Simulation summary

1. A-site-ordered perovskite BaLaCo2O6 [P4/mmm, tetragonal]: DFT-PBEsol ρa(300 K) 44 micro-ohm cm, c-axis resistivity at 300 K 32 micro-ohm cm
2. tetragonal Mg4AuIn2 [I4/mmm, tetragonal]: PBEsol + SOC ρa(300 K) 7.3 micro-ohm cm, c-axis resistivity at 300 K 14 micro-ohm cm
3. tetragonal LaCoPO [P4/nmm, tetragonal]: DFT-PBEsol ρa(300 K) 19 micro-ohm cm, c-axis resistivity at 300 K 1300 micro-ohm cm; vs experimental value: resistivity 250 μΩ cm (polycrystal, 60% dense, 300 K, four-probe)
4. β-V2N [P-31m]: DFT-r2SCAN ρa(300 K) 42 micro-ohm cm, c-axis resistivity at 300 K 30 micro-ohm cm
5. Sc2CoAl4Si2 [I4/mmm]: DFT-r2SCAN ρa(300 K) 16 micro-ohm cm, c-axis resistivity at 300 K 45 micro-ohm cm
6. tetragonal CaAu2Si2 [I4/mmm, tetragonal]: DFT-r2SCAN ρa(300 K) 16 micro-ohm cm, c-axis resistivity at 300 K 10 micro-ohm cm
7. TbPtSn [Pnma]: DFT-r2SCAN ρa(300 K) 61 micro-ohm cm, b-axis resistivity at 300 K 25 micro-ohm cm, c-axis resistivity at 300 K 46 micro-ohm cm
8. C14 LuMg2 [P6_3/mmc, hexagonal]: DFT-r2SCAN ρa(300 K) 24 micro-ohm cm, c-axis resistivity at 300 K 27 micro-ohm cm
9. orthorhombic LaZn3Ge [Cmcm, orthorhombic]: DFT-r2SCAN ρa(300 K) 19 micro-ohm cm, b-axis resistivity at 300 K 20 micro-ohm cm, c-axis resistivity at 300 K 24 micro-ohm cm
10. BaCuIn2Sn [I4mm]: DFT-r2SCAN ρa(300 K) 18 micro-ohm cm, c-axis resistivity at 300 K 44 micro-ohm cm
11. MAX-phase Ti2AlN: DFT-r2SCAN ρa(300 K) 16 micro-ohm cm, c-axis resistivity at 300 K 24 micro-ohm cm; vs experimental value: resistivity 34.3 μΩ cm (211 MAX phase, 300 K, sample b, residual resistivity ratio 2.8)
12. orthorhombic Sc2SbSe [Pmmn, orthorhombic]: DFT-r2SCAN ρa(300 K) 34 micro-ohm cm, b-axis resistivity at 300 K 17 micro-ohm cm, c-axis resistivity at 300 K 29 micro-ohm cm
13. hexagonal Hf3Rh2In3 [P-62m, hexagonal]: DFT-r2SCAN ρa(300 K) 53 micro-ohm cm, c-axis resistivity at 300 K 14 micro-ohm cm
14. orthorhombic ordered W0.5Mo0.5 [Cmmm, orthorhombic]: PBEsol + SOC ρa(300 K) 5.6 micro-ohm cm, b-axis resistivity at 300 K 5.6 micro-ohm cm, c-axis resistivity at 300 K 5.7 micro-ohm cm
15. tetragonal CrZn8 [I4/mmm, tetragonal]: DFT-PBEsol ρa(300 K) 13 micro-ohm cm, c-axis resistivity at 300 K 9.2 micro-ohm cm
16. orthorhombic Gd2B3C2 [Cmmm, orthorhombic]: DFT-PBEsol ρa(300 K) 30 micro-ohm cm, b-axis resistivity at 300 K 30 micro-ohm cm, c-axis resistivity at 300 K 43 micro-ohm cm
17. orthorhombic NiSi [Pnma, orthorhombic]: DFT-r2SCAN ρa(300 K) 8.9 micro-ohm cm, b-axis resistivity at 300 K 9.6 micro-ohm cm, c-axis resistivity at 300 K 9.4 micro-ohm cm; vs experimental value: resistivity 14 μΩ cm, resistivity 20.2 μΩ cm (293 K)
18. NiPdSi [P-62m]: DFT-r2SCAN ρa(300 K) 19 micro-ohm cm, c-axis resistivity at 300 K 16 micro-ohm cm
19. hexagonal Ba5Al5Sn [P-6m2, hexagonal]: DFT-r2SCAN ρa(300 K) 72 micro-ohm cm, c-axis resistivity at 300 K 110 micro-ohm cm
20. tetragonal TaSiAs [P4/nmm, tetragonal]: DFT-r2SCAN ρa(300 K) 42 micro-ohm cm, c-axis resistivity at 300 K 43 micro-ohm cm; vs experimental value: TaSiAs (P4/nmm): resistivity 310 μΩ cm (nanostructure, 620 nm, in the basal plane, 300 K, four-terminal resistance), resistivity 398 μΩ cm (nanostructure, 725 nm, 300 K, four-terminal resistance)
21. C11b Ti2Pd: DFT-r2SCAN ρa(300 K) 14 micro-ohm cm, c-axis resistivity at 300 K 20 micro-ohm cm
22. tetragonal LaZnAl2Si [I4mm, tetragonal]: DFT-r2SCAN ρa(300 K) 28 micro-ohm cm, c-axis resistivity at 300 K 20 micro-ohm cm
23. orthorhombic LuNiSi2 [Cmcm, orthorhombic]: DFT-r2SCAN ρa(300 K) 15 micro-ohm cm, b-axis resistivity at 300 K 30 micro-ohm cm, c-axis resistivity at 300 K 14 micro-ohm cm
24. orthorhombic LaMg7Zn5 [Imm2, orthorhombic]: DFT-r2SCAN ρa(300 K) 8.7 micro-ohm cm, b-axis resistivity at 300 K 20 micro-ohm cm, c-axis resistivity at 300 K 21 micro-ohm cm
25. NiAs-type CrSb [P6_3/mmc, hexagonal]: DFT-PBEsol ρa(300 K) 32 micro-ohm cm, c-axis resistivity at 300 K 45 micro-ohm cm; vs experimental value: resistivity 52.7 μΩ cm (single crystal, in the basal plane, 300 K, AC four-point), resistivity 57 μΩ cm (300 K)
26. La2InGe2 [P4/mbm]: DFT-r2SCAN ρa(300 K) 94 micro-ohm cm, c-axis resistivity at 300 K 38 micro-ohm cm
27. Zr5Ge3N [P63/mcm]: DFT-r2SCAN ρa(300 K) 93 micro-ohm cm, c-axis resistivity at 300 K 40 micro-ohm cm
28. AlB2-type YB2 [P6/mmm]: DFT-r2SCAN ρa(300 K) 14 micro-ohm cm, c-axis resistivity at 300 K 16 micro-ohm cm; vs experimental value: resistivity 39 μΩ cm (AlB2 type, single crystal, in the basal plane), resistivity 39 μΩ cm (298 K)
29. ErGa6 [P4/nbm]: DFT-r2SCAN ρa(300 K) 21 micro-ohm cm, c-axis resistivity at 300 K 50 micro-ohm cm
30. rhombohedral TiTaC2 [R-3m, rhombohedral]: PBEsol + SOC ρa(300 K) 14 micro-ohm cm, c-axis resistivity at 300 K 14 micro-ohm cm
31. Ni2Pd [Immm]: DFT-PBEsol ρa(300 K) 2.3 micro-ohm cm, b-axis resistivity at 300 K 2.4 micro-ohm cm, c-axis resistivity at 300 K 2.3 micro-ohm cm
32. tetragonal Zr2Ga [I4/mcm, tetragonal]: DFT-r2SCAN ρa(300 K) 50 micro-ohm cm, c-axis resistivity at 300 K 26 micro-ohm cm